Computed values

Compound & Symmetry & Case & Functional & Remark & Result & observed \\
\hline
hexagonal ordered Sn0.5Si0.5O2 & P63 & at 12 GPa & PBE & - & calculated minimum vertical band gap 3.138 eV & - \\
CuAlTe2 & - & sheet, +6% uniaxial strain in its plane, at right angles to a shortest lattice vector & GLLB-SC & doubtful & direction-averaged hole mass mh (harmonic mean) 0.376 m_e & - \\
PdAu3Sn & P3m1 & -1.5% biaxial strain in the (0001) plane & r²SCAN & doubtful & E_strained − E_unstrained 3.483 meV/atom & - \\
cubic lithium silver sulfide LiAgS & F-43m & - & PBEsol & - & conduction-band effective mass 0.10 m_e & - \\
hexagonal niobium chromium germanide NbCrGe & P-62m & +4.5% uniaxial strain along [0001] & PBEsol & doubtful & electronic density of states near the Fermi level (within about 0.2 eV) 0.633 states/eV per atom & - \\
cubic perovskite SrNbO3 & - & -0.75% biaxial strain in the (110) plane & PBEsol & - & average volume per atom 12.9 Å³/atom & unstrained SrNbO3 (Pnma): volume = 13.07 Å³/atom (diffraction) \\
Al & - & - & PET-OMAD-S (machine-learned potential) & - & vL (polycrystal) 6.884 km/s; S-wave velocity of the polycrystalline material 3.667 km/s; elastic-constant Debye temperature TD 482.3 K & longitudinal speed of sound = 6.4 km/s (isotropic material), transverse speed of sound = 3.04 km/s (polycrystal, 295 K), Debye temperature = 390 K (fcc, calorimetric, approximate) \\
orthorhombic In4NP2As & Amm2 & at 8 GPa & PBEsol & doubtful: the result may have an error that comes from the set-up or the analysis & mean distance between the In site and its first-shell neighbors 2.326 Å & - \\
cubic niobium carbide NbC & Fm-3m & on the lattice of ZrC & revPBE & - & density of states at the Fermi level 0.439 states/eV per atom; avg. Fermi velocity vF 7.129 10⁵ m/s & - \\
cubic Ag2O & Pn-3m & - & HSE06 & - & calculated E_gap 1.11 eV & optical gap = 1.34 eV (roughly, from a Tauc plot that assumes an indirect gap, at an unstated temperature, by diffuse reflectance, on a powder) \\
tetragonal tantalum arsenide TaAs & I41md & -0.75% biaxial strain in the (001) plane & SevenNet-0+D3(BJ) (machine-learned potential) & without LO-TO splitting & highest phonon wavenumber at q = 0 (without LO–TO splitting) 232 1/cm & unstrained TaAs (non-centrosymmetric body-centred tetragonal, I41md): highest zone-centre phonon = 260.9 cm⁻¹ (single crystal, 300 K, polarized Raman scattering) \\
tetragonal lithium iron copper oxide Li2FeCuO4 & I-4m2 & -1% uniaxial strain along [001] & PBEsol & - & average transverse strain 0.327 % & - \\